DFT results

Hg2Mg5ZnS4Se4 [Imm2]; DFT-PBEsol; formation energy: -0.94 eV/atom
ordered CdS0.5Se0.5 [P63mc]; PET-OMAD-S (machine-learned potential); formation energy: -0.59 eV/atom
ferroelectric lithium niobate [R3c]; DFT-r2SCAN; formation energy: -2.80 eV/atom [experiment: formation enthalpy -1342 kJ/mol (rhombohedral, powder, 298 K, oxide melt solution calorimetry with thermochemical cycle)]
K2NiF4-type barium orthostannate; DFT-PBEsol; formation energy: -2.45 eV/atom
CdHgZnTe3 [Imm2]; DFT-r2SCAN; formation energy: -0.43 eV/atom
RbBa2PCl2 [P-6m2]; DFT-PBE (remark: doubtful: it includes the strain energy of another functional's geometry); formation energy: -1.71 eV/atom
GaBNP [Pmn21]; PET-OMat-S (machine-learned potential); formation energy: -0.43 eV/atom
InGaAlN3 [Cm]; DFT-PBE (remark: doubtful: it includes the strain energy of another functional's geometry); formation energy: -0.57 eV/atom
NiAs-type VP [P63/mmc]; DFT-PBEsol; formation energy: -0.91 eV/atom [experiment: formation enthalpy -255.2 kJ/mol (298 K)]
CdPbO2 [P21/m]; SCAN (remark: doubtful: it includes the strain energy of another functional's geometry); formation energy: -1.08 eV/atom
MnFe2Si [Fm-3m]; DFT (LDA) (remark: doubtful: it includes the strain energy of another functional's geometry); formation energy: -0.42 eV/atom
Cd3HgS3Se [P3m1]; DFT-PBEsol; formation energy: -0.49 eV/atom
Zr2Ga [I4/mcm]; DFT-PBEsol; formation energy: -0.51 eV/atom [experiment: formation enthalpy -160.2 kJ/mol (powder, high-temperature direct synthesis calorimetry)]
Fe3Ni2 [C2/m]; DFT-PBEsol; formation energy: 0.03 eV/atom
rutile vanadium dioxide; DFT-r2SCAN (remark: doubtful: it includes the strain energy of another functional's geometry); formation energy: -2.62 eV/atom [experiment: formation enthalpy -713 kJ/mol, or -2.46 eV/atom (tetragonal)]
ordered Li2Ge0.5Si0.5S3 [Cm]; MACE-MPA-0 (machine-learned potential); formation energy: -0.98 eV/atom
TaW [Cmmm]; DFT-r2SCAN; formation energy: -0.06 eV/atom
WMo3N4 [P-6m2]; PET-MAD-S 1.6 (machine-learned potential); formation energy: -0.48 eV/atom
KRb2Au3Sb2 [R-3m]; DFT (LDA); formation energy: -0.38 eV/atom
SiGeO4 [C2221]; DFT-PBE (remark: doubtful: it includes the strain energy of another functional's geometry); formation energy: -2.18 eV/atom
HfSSe [R3m]; PBE+D3(BJ); formation energy: -1.33 eV/atom
BiIn2SbTe6 [Cm], two-dimensional (2D) nanosheet, thickness 1 layer; PET-MAD-S 1.6+D3(BJ) (machine-learned potential); formation energy: -0.25 eV/atom
Fe2NiAl3 [P-3m1]; DFT-PBE (remark: doubtful: it includes the strain energy of another functional's geometry); formation energy: -0.43 eV/atom
Cs2SnBr2I4 [I4/mmm]; DFT-PBEsol; formation energy: -1.22 eV/atom